DFT results

Calculations on Sn3Ge4Si3 (Cm) with optB88-vdW (remark: doubtful: it includes the strain energy of another functional's geometry) yield a formation enthalpy of 0.10 eV per atom.
With LDA, we obtain for In2Al2NAs3 (Pm) an electronic density of states near the Fermi level (within about 0.2 eV) of 0.083 states/eV per atom.
With MACE-MPA-0 (machine-learned potential), we obtain for Cs2AuInI6 (Pmn21) a formation enthalpy of -0.95 eV per atom.
With optB88-vdW, we obtain for HfSnTe4 (I-4) (+2.4% biaxial strain in the (001) plane, other dimensions held) a hole effective mass (harmonic mean over directions) of 0.572 mₑ.
Calculations on TiVO4 (Cmmm) (+1% uniaxial strain along [001]) with PBEsol yield a V/N of 10.1 A^3/atom.
With RPBE, we obtain for Ni2HgGe (Fm-3m) a formation enthalpy of 0.21 eV per atom.
In the lab, unstrained CuRhO2 (3-layer polytype, R-3m) shows a band gap of 1.9 eV (powder, absorption edge in diffuse reflectance). Calculations on delafossite CuRhO2 (+3% biaxial strain in the (0001) plane, other dimensions held) with PBE yield a calculated bandgap energy of 0.64 eV.
With PBEsol, we obtain for YGaP2 (P3m1) (remark: doubtful) an average ε∞ of 10.75.
With PET-OMat-S+D3(BJ) (machine-learned potential), we obtain for Cd4PTe2Br (Pmm2) (+2.4% uniaxial strain along [100]) a V/N of 32.4 A^3/atom.
With PBEsol, we obtain for Sr2Hf2O5Te (I422) (at 2 GPa) a calculated bandgap energy of 1.66 eV.
Experiment gives unstrained MnSi (P213) a band gap of 0 eV (a metal, no gap). With revTPSS, we obtain for B20 MnSi (P213) (+0.5% biaxial strain in the (001) plane) a calculated bandgap energy of 0.00 eV.
With vdW-DF-cx, we obtain for AuGaSeTe (R3m) (remark: doubtful: it includes the strain energy of another functional's geometry) a formation enthalpy of -0.12 eV per atom.
Calculations on B2NP (R3m) with PET-OMAD-S (machine-learned potential) yield a V/N of 8.7 A^3/atom.
Calculations on CsPbI3 (I4/mcm) (+3.6% uniaxial strain along [100]) with rSCAN yield an electron band mass of 0.19 mₑ.
Calculations on MnFe2PdNi8 (Pmmm) with MACE-MPA-0 (machine-learned potential) yield a V/N of 11.7 A^3/atom.
With GFN1-xTB (tight binding), we obtain for Mo2S3Se (P2/m) (remark: doubtful: it relaxed to a cell whose proportions differ from the given one's by over 8%) an energy relative to the ordered Pmm2 structure of 4.536 meV atom⁻¹.
With PBEsol, we obtain for SrTaNO2 (I4/mcm) (on the lattice of SrBiNO2) a mean nearest-neighbor separation of 2.249 angstrom and a mean bond length between the Ta site and its 6 nearest neighbours of 2.105 angstrom.
Calculations on WMoSSe3 (P3m1) (+2% uniaxial strain along [11-20]) with B3LYP yield a calculated bandgap energy of 1.50 eV.
With SevenNet-0 (machine-learned potential), we obtain for ZrTiO4 (C2) a V/N of 26.6 A^3/atom.
With r²SCAN, we obtain for RbKNb2O6 (P4/mmm) (+1.6% uniaxial strain along [001], other dimensions held) a strain energy Es of 4.036 meV atom⁻¹ and a stress along the uniaxial loading direction (positive for tension) of 6.049 GPa.
Calculations on ScInGa2N4 (R3m) with PBE yield a calculated direct band gap of 1.576 eV.
With PBE, we obtain for W3RuN4 (P3m1) a density of 12.48 g/cm^3, a mean nearest-neighbor separation of 2.007 angstrom, a unit cell dimension a of 2.919 angstrom, a c lattice constant of 12.77 angstrom and a mean bond length between the Ru site and its 4 nearest neighbours of 1.996 angstrom.
Calculations on Ga3AlPAs3 (Cm) with PET-OMAD-S (machine-learned potential) yield a V/N of 22.1 A^3/atom.
Calculations on Ba4TlCdSn2 (R-3m) (on the lattice of Ba4HgCdSn2) with PBE yield an electronic density of states near the Fermi level (within about 0.2 eV) of 0.728 states/eV per atom.
With PBEsol, we obtain for Ba3GeS4 (Pm-3m) a hole effective mass (harmonic mean over directions) of 0.542 mₑ, a shear modulus (VRH average) of 25.76 GPa, a Hill Young's modulus EH of 65.81 GPa, an elastic tensor component C11 of 114.2 GPa and an elastic tensor component C12 of 16.89 GPa.
With LDA, we obtain for VSnS4 (P3m1) a highest spin moment of any atom of 1.016 μ_B.
With PET-OMat-S (machine-learned potential), we obtain for Ba2TiPbO6 (P4/mmm) (at 8 GPa) a V/N of 14.0 A^3/atom.
With GW (G0W0 from PBE), we obtain for CaCdZn2O4 (Amm2) (-1.5% biaxial strain in the (010) plane) a calculated direct band gap of 1.812 eV.
Experiment gives unstrained ZrO2 (monoclinic, P21/c) a highest zone-centre phonon of 757 cm⁻¹ (highest Raman-active mode, Raman spectroscopy). Calculations on ferroelectric orthorhombic ZrO2 (+0.5% biaxial strain in the (001) plane) with PET-OMAD-S (machine-learned potential) (remark: without LO-TO splitting) yield a maximum zone-center phonon frequency (no LO-TO splitting) of 692 cm⁻¹.
Measurements on MoO3 (Pnma) find a formation enthalpy of -754.3 kJ/mol. Calculations on ε-MoO3 with LDA yield a formation enthalpy of -2.08 eV per atom.
Calculations on Mg3Zn2O5 (R-3m) with B3LYP+D3(BJ)-ATM yield a calculated direct band gap of 4.392 eV.
Calculations on GeSi2 (Cm) (+1.5% biaxial strain in the (001) plane, other dimensions held) with HSE06@PBE yield a calculated direct band gap of 1.166 eV.